{"formula": "rhombohedral BaSbO3", "sg": "R-3, rhombohedral", "lab value": "BaSbO3 (breathing-distorted cubic perovskite, Fm-3m): smallest direct gap = 2.54 eV (powder, 300 K, diffuse reflectance spectroscopy)", "xc": "GGA-PBEsol", "calculated E_gap [eV]": 0.68}
{"formula": "trigonal In3Ga2AlAs6 (indium gallium aluminum arsenide)", "sg": "P3m1, trigonal", "xc": "PET-MAD-S 1.6 (machine-learned potential)", "second-order elastic constant C44 [GPa]": 26.22, "Poisson's ratio (Hill)": 0.278, "empirically estimated Vickers hardness [GPa]": 4.765, "longitudinal sound speed in the polycrystalline material [km s⁻¹]": 4.449, "aggregate shear-wave velocity VS [km s⁻¹]": 2.467, "elastic Debye temperature θD [K]": 277.5}